compound; symmetry; case; method; remark; result; experiment
tetragonal V₄MoSi₃; #140; -; LDA; -; formation energy -0.56 eV per atom; -
orthorhombic KCNS; -; (010) slab, film thickness 16.4 Å; r2SCAN; -; electron affinity 1.56 eV; -
MoSeTe; -; sheet; HSE06; doubtful; electron affinity 3.39 eV; -
Zr3Si3N8; C2; -; GLLB-SC; doubtful; hole mass (harmonic mean over directions) 1.570 m_e; -
wurtzite InN; #186; (101̄0) slab, film thickness 12.4 Å; rSCAN; -; electron affinity 4.97 eV; InN (P63mc): electron affinity = 5.8 eV
w-AlN; -; (101̄0) slab, film thickness 13.5 Å; r2SCAN; -; ionization energy 5.81 eV; AlN (P63mc): ionisation energy = 9.5 eV (air-exposed epitaxial film, unchanged after sputter and anneal, synchrotron ARUPS)
omega-phase Ti; -; (0001) slab, film thickness 15.8 Å; PBEsol; -; "mean distance to the nearest neighbour 2.666 Å; distance between the film's outermost nuclei 13.67 Å; shortest distance between two atoms 2.602 Å"; -
cubic Sn₃SiC₄; #215; -; LDA; -; formation energy 0.62 eV per atom; -
trigonal Al₂TaTi₅C₄; #156; -; RPBE; -; formation energy -0.78 eV per atom; -
monoclinic In₄Te₂SeS; #6; free-standing 2D crystal, 2-layer; PBE+D3(BJ); doubtful; ionization energy 4.99 eV; -
orthorhombic PdCo₃; #47; -; MACE-MPA-0 (machine-learned potential); -; formation energy 0.06 eV per atom; -
tetragonal Ga₂SbP; #115; -; PBE; -; volume 25.2 Å³ per atom; -
Hg4SeS3; P-43m; -; PBEsol0; doubtful: it includes the strain energy of another functional's geometry; energy of mixing from HgS and HgSe in the F-43m structure 3.744 meV/atom; -
orthorhombic TaAsO₅; #62; neutral vacancy on the O sublattice (site 4 of 4), 28-site supercell; PBE; -; "mean outward shift of the defect site's first shell of neighbours 0.021 Å; largest shift of a host atom 2.581 Å"; -
tetragonal AlInP₂; #115; neutral vacancy on the In sublattice, -1% biaxial (001) strain, 32-atom supercell, elemental reference states; MACE-MPA-0 (machine-learned potential); -; formation energy 2.71 eV; -
trigonal PtFeMn; #156; (112̄0) slab, film thickness 5.1 Å; LDA; doubtful; surface energy 2.82 J/m²; -
trigonal NiPtCoFe₃; #156; (112̄0) slab, film thickness 6.0 Å; LDA; doubtful; magnetic moment 1.80 μB per atom; -
monoclinic HfSc₆MgO₁₂; #5; -; rSCAN; doubtful: it includes the strain energy of another functional's geometry; formation energy -3.55 eV per atom; -
wurtzite CdS; #186; (101̄0) slab, film thickness 7.3 Å; PBE+D3(BJ); -; ionization energy 5.96 eV; CdS (P63mc): ionisation energy = 7.26 eV (photoemission)
B2 TiRu; Pm-3m; neutral Ti vacancy, 32-atom cell; PBEsol; -; density of states within about 0.4 eV of the Fermi level 0.383 states/eV per atom; -
CoFe₂; -; film with its surfaces parallel to the (010) planes, thickness ≈ 8 Å, indexed as {110} in the underlying cubic cell, Ru substituted for the outermost Fe; r2SCAN; doubtful; work function 4.79 eV; -
monoclinic In₂TeSe; #8; free-standing 2D crystal, 2-layer; PBE+D3(BJ); doubtful; electron affinity 4.29 eV; -
ScGaO3; P63/mmc; -; PBEsol; -; volume 11.0 Å³ per atom; -
rhombohedral ScLaH₄; #166; -; PBE; -; formation energy -0.57 eV per atom; -
orthorhombic Cd₃MgO₄; #38; -; PBEsol; doubtful: the gap is so narrow that the bands may be inverted; electron effective mass 0.11 electron masses; -
wurtzite BN; -; (112̄0) slab, film thickness 6.4 Å; HSE06@PBE; -; ionization energy 7.36 eV; -
rhombohedral VTa₄C₅; #166; Zr substitutional on Ta (site 2 of 2), 1 of 16 replaced; PBEsol; -; density of states within about 0.4 eV of the Fermi level 0.359 states/eV per atom; -
orthorhombic InScN₂; #59; -; PBE; -; electron effective mass 0.23 electron masses; -
tetragonal perovskite TiPbO₃; -; -; HSE06; -; calculated band gap 3.26 eV; -
monoclinic InSe; -; free-standing 2D crystal, 3-layer; r2SCAN+rVV10; -; ionization energy 5.74 eV; -
monoclinic MoW₂S₃Se₃; #8; -; PET-OMat-S+D3(BJ) (machine-learned potential); -; bulk modulus 57 GPa; -
RuIr; R-3m; (11-20) surface, 8.1 Å film; LDA; -; density of states within about 0.2 eV of the Fermi level 1.411 states/eV per atom; -